DFT results

With r²SCAN, we obtain for CsH2P (space group Amm2) a lattice parameter a of 4.978 Å, a lattice constant b of 6.107 Å, a c-axis length of 5.925 Å, a volumetric mass density of 3.059 g/cm³, a nearest-neighbor distance averaged over all atoms of 1.909 Å and a mean nearest-neighbour (NN) distance of phosphorus for a coordination number of 2 of 1.431 Å.
With r²SCAN, we obtain for PtNi3 (space group R-3m) a lattice parameter a of 2.613 Å, a c-axis length of 24.66 Å, a volumetric mass density of 12.68 g/cm³, a nearest-neighbor distance averaged over all atoms of 2.495 Å, a shortest center-to-vertex distance in the Ni coordination polyhedron of 2.456 Å and a d_max from Ni to its first coordination shell of 2.645 Å.
With r²SCAN, we obtain for intermetallic TaPd (space group P4/nmm, tetragonal) a lattice parameter a of 3.288 Å, a c-axis length of 6.065 Å, a volumetric mass density of 14.56 g/cm³ and a nearest-neighbor distance averaged over all atoms of 2.695 Å.
Calculations on As (space group P-3m1) with r²SCAN+D3(BJ) yield a lattice parameter a of 3.583 Å, a c-axis length of 4.485 Å, a volumetric mass density of 4.990 g/cm³, a nearest-neighbor distance averaged over all atoms of 2.477 Å and a mean nearest-neighbour (NN) distance of arsenic for a coordination number of 3 of 2.477 Å. Experiment gives As (P-3m1) a = 3.61 Å (film, 1 layer, low-energy electron diffraction). Experiment gives As (trigonal, R-3m) a density of 5.7 g/cm³ (native mineral).
Calculations on Sc₆As₂PSe₃ (space group C2/m, monoclinic) with r²SCAN yield a lattice parameter a of 12.15 Å, a lattice constant b of 5.429 Å, a c-axis length of 7.685 Å, a volumetric mass density of 4.742 g/cm³, a nearest-neighbor distance averaged over all atoms of 2.689 Å and an interaxial angle β in the conventional cell of 108.3 deg.
Calculations on AlB2-type zirconium boride with r²SCAN yield a lattice parameter a of 3.167 Å, a c-axis length of 3.552 Å, a volumetric mass density of 6.074 g/cm³, a nearest-neighbor distance averaged over all atoms of 2.069 Å and a mean nearest-neighbour (NN) distance of boron for a coordination number of 3 of 1.828 Å. As measured, it has a = 3.169, c = 3.532 Å (C32) and a density of 6.1 g/cm³ (hexagonal, hP3).
Calculations on Nb₃TaN₄O₄ (space group Cm, monoclinic) with r²SCAN yield a lattice parameter a of 13.05 Å, a lattice constant b of 3.853 Å, a c-axis length of 6.761 Å, a volumetric mass density of 5.946 g/cm³, a nearest-neighbor distance averaged over all atoms of 1.937 Å and an interaxial angle β in the conventional cell of 107.8 deg.
Calculations on Zn₃S₂Se (space group R3m, rhombohedral) (+1.5% biaxial strain in the (0001) plane) with r²SCAN yield a lattice parameter a of 3.929 Å, a c-axis length of 28.31 Å, a volumetric mass density of 4.464 g/cm³, a nearest-neighbor distance averaged over all atoms of 2.360 Å, a shortest center-to-vertex distance in the Se coordination polyhedron of 2.429 Å and a d_max from Se to its first coordination shell of 2.460 Å.
Calculations on magnesium titanium nitride (MgTiN₂) (space group R3̄m, rhombohedral) (+3% biaxial strain in the (0001) plane) with HSE06 yield a lattice parameter a of 3.088 Å, a c-axis length of 14.75 Å, a volumetric mass density of 4.097 g/cm³, a nearest-neighbor distance averaged over all atoms of 2.135 Å, a shortest center-to-vertex distance in the Ti coordination polyhedron of 2.101 Å and a d_max from Ti to its first coordination shell of 2.101 Å.
With r²SCAN, we obtain for Ga₂InBSb₄ (space group Pm, monoclinic) (+3% biaxial strain in the (001) plane) a lattice parameter a of 7.629 Å, a lattice constant b of 4.366 Å, a c-axis length of 7.402 Å, a volumetric mass density of 5.428 g/cm³, a nearest-neighbor distance averaged over all atoms of 2.533 Å and a shortest center-to-vertex distance in the In coordination polyhedron of 2.763 Å.
Calculations on Zn₃Cd₃SeTe₅ (space group P3m1, trigonal) (at 0.5 GPa) with HSE06 yield a lattice parameter a of 4.412 Å, a c-axis length of 21.91 Å, a volumetric mass density of 5.622 g/cm³, a nearest-neighbor distance averaged over all atoms of 2.677 Å, a shortest center-to-vertex distance in the Se coordination polyhedron of 2.470 Å and a d_max from Se to its first coordination shell of 2.630 Å.
Calculations on rubidium sodium tantalum selenide (RbNa₂TaSe₄) (space group I4̄2m, tetragonal) with r²SCAN yield a lattice parameter a of 7.555 Å, a c-axis length of 8.938 Å, a volumetric mass density of 4.090 g/cm³, a nearest-neighbor distance averaged over all atoms of 2.678 Å, a shortest center-to-vertex distance in the Na coordination polyhedron of 2.894 Å and a d_max from Na to its first coordination shell of 2.894 Å.